First-principles data

Cu4Al in P-3m1
functional: r2SCAN
density of states within about 0.2 eV of the Fermi level: 0.308 states/eV per atom

Sc3RuCo2Ga3 in P31m, neutral antisite ruthenium on the gallium sublattice, 27-site supercell
functional: r2SCAN
density of states within about 0.4 eV of the Fermi level: 0.717 states/eV per atom
spin polarisation near the Fermi level: -16.62 %
net spin moment of the cell: 4.782 μB
largest spin moment on one atom: 1.329 μB

PtSn2 in P21/c
functional: PET-OMAD-S (machine-learned potential)
formation energy: -0.4 eV/atom

ScPdIn5 in P4/mmm, tantalum on the scandium site, on 1 of 4 sublattice sites
functional: SevenNet-l3i5 (machine-learned potential)
substitution energy: 2.3 eV

Ba2SrAg in Pnma
functional: PBEsol
lowest optical phonon at the zone centre (negative if imaginary): 21.68 cm⁻¹

TiHf2NbO8 in P1, neutral hafnium vacancy (site 1 of 2), 36-atom simulation cell, with respect to the elemental phases
functional: r2SCAN
remark: doubtful: it includes the strain energy of another functional's geometry
formation energy: 7.3 eV

Hf6InN in R-3
functional: optB88-vdW
remark: doubtful: it includes the strain energy of another functional's geometry
formation energy: -0.5 eV/atom

HoCoIn5 in P4/mmm
functional: PBEsol
lattice constant a: 4.507 Å
lattice constant c: 7.379 Å
measured: a = 4.547, c = 7.411 Å (diffraction)

Pt4GaSn in P4/mmm, (101)-oriented surface, film thickness 6.8 Å
functional: PBEsol
work function: 4.6 eV

Mg2PdO4 in Cmmm, iridium on the palladium site, on 1 of 4 sublattice sites
functional: OFR2
net spin moment of the cell: 0.999 μB
largest spin moment on one atom: 0.632 μB

Rb2ZrCl4Br2 in C2/m, (010) surface, 14.5 Å film
functional: r2SCAN
surface energy: 0.1 J/m2

Ta2MoMn in P4/mmm, (110)-oriented surface, film thickness 6.6 Å
functional: HSE06
computed band gap: 0.0 eV

YFePdSi2 in I-4m2, (100) surface, 7.9 Å film
functional: SevenNet-l3i5 (machine-learned potential)
surface energy: 1.4 J/m2

GaAl5PAs5 in Pmm2
functional: evGW0@r²SCAN
computed widest gap near the Fermi level: 1.816 eV
computed gap between filled and empty levels: 1.816 eV

Cs2TlVSe4 in I-42m, (100)-oriented surface, film thickness 8.4 Å
functional: HSE06
computed band gap: 2.5 eV

Rb2LiTiCl6 in P-3m1, (10-10)-oriented surface, film thickness 6.0 Å
functional: r2SCAN
largest spin moment on one atom: 0.857 μB

Au4Ag4Sn in I4/mmm, (110)-oriented surface, film thickness 18.9 Å
functional: PBEsol
surface energy: 1.2 J/m2

Zr3S2Se4 in C2/m
functional: r²SCAN+D3(BJ)
formation energy: -1.7 eV/atom

LiNi2IO6 in R3
functional: PBEsol
largest spin moment on one atom: 1.328 μB

Li2MoOF5 in Cm
functional: CAM-B3LYP
remark: doubtful
computed widest gap near the Fermi level: 6.865 eV

Na3Ag3Mn3Te5S in P3, far pair
functional: HSE06
remark: not the ground state
computed widest gap near the Fermi level: 1.063 eV
computed gap between filled and empty levels: 1.063 eV
net spin moment of the cell: 30 μB
largest spin moment on one atom: 4.572 μB
interaction energy of the pair (negative for attraction): -0.042 eV

La2InGe in Amm2, neutral antisite indium on the lanthanum sublattice (next to 3 Ge and 4 In), 28-atom simulation cell, with respect to the elemental phases
functional: N12
remark: doubtful: it includes the strain energy of another functional's geometry
formation energy: 1.4 eV

Pt2AuSn6 in P-31m
functional: SevenNet-l3i5 (machine-learned potential)
volume: 26 Å³/atom

ordered Cd0.8Zn0.2S in R3m
functional: PBEsol
elastic constant C13: 45.49 GPa
elastic constant C33: 108.0 GPa
elastic constant C44: 16.63 GPa
Poisson's ratio (Hill average): 0.362
longitudinal speed of sound in a polycrystal: 4.330 km/s
transverse speed of sound in a polycrystal: 2.014 km/s